Computed values

crystal & symmetry & case & theory & calculated VBM–CBM gap [eV] & experimental value \\
\hline
Bi1 Cd1 F8 Sb1 & Cm, #8 & with the lattice vectors of MgBiSbF$_8$ & HSE06+D3(BJ) & 5.49 & - \\
K1 O3 Ta1 & Cmmm, #65 & - & hybrid DFT (HSE06) & 3.59 & K1 O3 Ta1 (Pm-3m): band gap 3.4 eV \\
BeCd2O3 & Imm2 & -1.6% biaxial strain in the (001) plane & DD-RSH-CAM & 2.91 & - \\
HfSeH2 & R3m & - & WC & 0.39 & - \\
TiCuIn & P63/mmc & - & hybrid DFT (HSE06) & 0.00 & - \\
NiAs-type PtSn & P63/mmc & - & SOGGA & 0.00 & band gap 0 eV (B8_1, a metal, no gap) \\
Sn3S5Se & P31m & -1.5% biaxial strain in the (0001) plane & HSEsol & 1.99 & - \\
TaPt2Se4Te2 & C2/m & - & optPBE-vdW & 0.00 & - \\
Al1 Cu1 S2 & R-3m, #166 & - & LDA+U & 1.48 & Al1 Cu1 S2 (chalcopyrite, I-42d): band gap 3.46 eV \\
Ge1 Li2 S4 Zn1 & I-42m, #121 & - & r²SCANh & 3.34 & Ge1 Li2 S4 Zn1 (α, orthorhombic): band gap 4.07 eV \\
AlBP2 & Cm & - & DFT (PBEsol) & 0.45 & - \\
Al1 In1 Na2 Se4 & I-4, #82 & - & MN12-SX & 2.74 & - \\
GaAlN2 & P4/mmm & - & WC & 1.05 & - \\
Al2 As1 In2 Sb3 & P-4m2, #115 & - & B3LYP & 1.34 & - \\
Al5 As4 Bi4 Ga3 & R3m, #160 & with the lattice vectors of Ga$_3$Al$_5$As$_4$Sb$_4$ & r²SCAN+D3(BJ) & 0.00 & - \\
Ta1 Te4 & P4/mcc, #124 & under uniaxial strain of +1.6% in the [001] direction & vdW-DF3-opt1 & 0.00 & unstrained Ta1 Te4 (P4/mcc): band gap 0 eV (metallic, no gap) \\
half-Heusler TaCoSn & - & - & DD-RSH-CAM & 1.11 & - \\
La2 O2 Pb1 Sn1 & P4mm, #99 & - & HISS & 0.00 & - \\
Pd1 Sr1 & R-3m, #166 & - & HISS+SOC & 0.00 & - \\
Bi3Sb3WO12 & R3 & - & hybrid DFT (HSE06) & 3.41 & - \\
Ag2 Se1 & Cmcm, #63 & with the lattice vectors of Ag$_2$S & HSEsol & 1.58 & unstrained Ag2 Se1 (β): band gap 0.07 eV \\
Ba1 I1 O6 Rh1 & P312, #149 & +2.25% [11-20]/[0001] shear strain & HISS+SOC & 4.30 & - \\
Pd3Co2CuIn6 & R-3 & - & DFT (r2SCAN) & 0.00 & - \\
Al1 In2 N4 Sc1 & Amm2, #38 & 8 GPa & SCAN & 1.78 & - \\